Q: What does r²SCAN give for Ta4MoMn in P4/mmm?
A: The shear modulus is 92 GPa and the Young's modulus is 243 GPa.

Experimentally, La2ZnIrO6 (P21/c) has an ordered moment of 0.87 μB (monoclinic double perovskite, for Ir, 1.8 K, neutron powder diffraction).
Task: estimate the r²SCAN result for double perovskite La₂ZnIrO₆ (remark: the magnetic order is undecided).
Answer: largest atomic moment 0.46 μB, magnetisation 0.09 T and lead of parallel spins over the best other order 1 meV per magnetic atom

Q: What does r²SCAN give for YAs₁₅O₂₄ in Pm?
A: The net moment is 0.00 μB per atom.

Task: estimate the RPBE result for the (110) surface plane of Heusler Ni₂NbGa in Fm3̄m.
Answer: adsorption energy of C by RPBE 0.89 eV